Experimentally, TaSb2 (C2/m) has a bulk modulus of 131.2 GPa (monoclinic, third-order Birch-Murnaghan fit, high-pressure synchrotron XRD). Calculations on TaSb2 (space group C2/m, No. 12) with r2SCAN yield a bulk modulus of 109 GPa.
With HSEsol, we obtain for InTeS (space group P21/c, No. 14) a net magnetic moment of 0.00 μB per atom.
With derived from AMSET without the carriers' screening of phonons (r2SCAN's bands fitted to HSE06's, with spin-orbit coupling), and from the phonons' Boltzmann equation (r2SCAN+rVV10), we obtain for LuBiTe3 (space group R3m, No. 160) a peak figure of merit with holes at 600 K for the lattice scaled from 300 K of 0.259.
With r2SCAN's bands fitted to HSE06's (with spin-orbit coupling), we obtain for AgCuInGaTe4 (space group I-4, No. 82) a band gap of the bands used, in HSE06 with spin-orbit coupling of 0.89 eV.
With r2SCAN, we obtain for CsPt2Se3 (space group R-3m, No. 166) a volume of 28.9 Å³ per atom.
Calculations on ScMn6Si6 (space group P6/mmm, No. 191) with r2SCAN yield a bulk modulus of 163 GPa.
With HSE06+D3, we obtain for In2GeSe (space group I-42d, No. 122) a formation energy of -0.25 eV per atom.
Calculations on NaNdO2 (space group I41/amd) (temperature: 300, carriers: electrons, doping: 19) with r2SCAN's bands with HSE06's correction to the gap (with spin-orbit coupling) (remark: 4f levels left out) yield a calculated band gap with spin-orbit coupling of 4.89 eV.
With r2SCAN, we obtain for AgHg2InS4 (space group Pmn21, No. 31) a volume of 25.3 Å³ per atom.
Calculations on chalcopyrite AgAlTe2 with ensemble Monte Carlo (on r2SCAN's valleys corrected by HSE06) yield a fall of the electrons' velocity between the field of its maximum and twice that field of 34 %, a maximum drift velocity of electrons of 1.58 10⁷ cm/s, a field at which electrons reach 90% of their maximum velocity of 12 kV/cm, an electron mobility along the field by Monte Carlo of 1500 cm²/(V s), a field at the electrons' peak velocity of 16 kV/cm and a mean energy of electrons at 100 kV/cm of 0.555 eV.
With TASK, we obtain for HfGe2O6 (space group P42/mnm, No. 136) a calculated excess of the least direct gap over the band gap in TASK of 0.00 eV.
Calculations on Ba2InO3Cl (space group P4/nmm, No. 129) with r2SCAN+rVV10 yield a bulk modulus of 78 GPa.
With r2SCANh, we obtain for MnIn2F6 (space group Imma, No. 74) a volume of 18.6 Å³ per atom.
Experiment gives InVO4 (Cmcm) a volume of 13.53 Å³/atom (diffraction). Calculations on InVO4 (space group Cmcm) with r2SCAN yield a volume of 13.6 Å³ per atom.
Calculations on Cs2Au4Cd5 (space group Fmmm) with r2SCAN, with independent particles yield a film's extinction coefficient k at 193 nm of 0.88 and a film's refractive index n at 193 nm of 0.93.
Calculations on TiAl2 (space group Cmmm) with r2SCAN yield a bulk modulus of 118 GPa.
With r2SCANh, we obtain for Ba4Nb2O9 (space group P63/m, No. 176) a formation energy of -3.16 eV per atom.
With DD-RSH-CAM with spin-orbit coupling, we obtain for Hg2ZnS3 (space group Imm2, No. 44) a calculated band gap of 1.37 eV.
With TASK, we obtain for stannite-type Cu2CdSiTe4 a calculated excess of the least direct gap over the band gap in TASK of 0.08 eV.
Calculations on a La3Zn3Ge2SbO14(10-10) slab (space group P3, No. 143) with r2SCAN yield a surface energy of 0.88 J/m².
With Ziman's formula (on r2SCAN's electron-phonon coupling, with PBEsol's spin-orbit correction), we obtain for SrTa2Ir2 (space group I4/mmm, No. 139) a rise of the phonon-limited resistivity with temperature at 300 K in r2SCAN, with any correction for spin-orbit coupling of 0.354 % per K.
With r2SCAN, we obtain for D03 TaW3 a density of 18.65 g/cm³, an energy above competing phases of 6 meV/atom, a cohesive energy of 8.06 eV/atom and a states at Fermi level of 0.40 per eV per atom.
In experiments on HfSi2 (Cmcm), the work function is 4.51 eV (298 K). With PBEsol, we obtain for a C49 HfSi2(001) slab a work function of 4.33 eV.
Calculations on a K3LiIrO4(010) slab (space group C2/c, No. 15) with r2SCAN yield an ionization potential of 2.32 eV.